Computed values

Within DFT (r2SCAN), YZrAl2 (Pmmm) is found to have a volume of 21 Å³/atom.

Within r2SCAN+rVV10, C3H7N9O (P2_1/c, monoclinic) is found to have a volume of 9 Å³/atom. Experimentally, C3H7N9O (P21/c) has a volume of 9.92 Å³/atom (298 K, diffraction).

Na6ZnSn2 (C2/m, monoclinic) was studied in DFT (r2SCAN), where its volume equals 28 Å³/atom. As measured, Na6ZnSn2 (C2/m) has a volume of 28.26 Å³/atom (293 K, diffraction).

Pd5Al2 (Ibam, orthorhombic) was studied in DFT (r2SCAN), where its volume equals 15 Å³/atom.

Within DFT (r2SCAN), K2HgSi4O10 (P-1, triclinic) is found to have a volume of 15 Å³/atom.

BaSiAs3 (P1, triclinic) was studied in r2SCAN+rVV10, where its volume equals 27 Å³/atom.

Sc5Mg2Rh2Ga (P4/mbm, tetragonal) was studied in DFT (r2SCAN), where its volume equals 21 Å³/atom.

TlMnAsI6 (P312) was studied in r2SCAN+U+rVV10, where its volume equals 39 Å³/atom.

Within r2SCAN+rVV10, Ba2AuNpS5 (Cmc2_1, orthorhombic) is found to have a volume of 26 Å³/atom.

VFe2Pd6 (Fmmm) was studied in DFT (r2SCAN), where its volume equals 14 Å³/atom.

C18H12N2S2 (C2, monoclinic) was studied in r2SCAN+rVV10, where its volume equals 11 Å³/atom. As measured, it has a volume of 11.02 Å³/atom (100 K, diffraction).

Within DFT (r2SCAN), Y8PdAu2 (C2/m) is found to have a volume of 27 Å³/atom.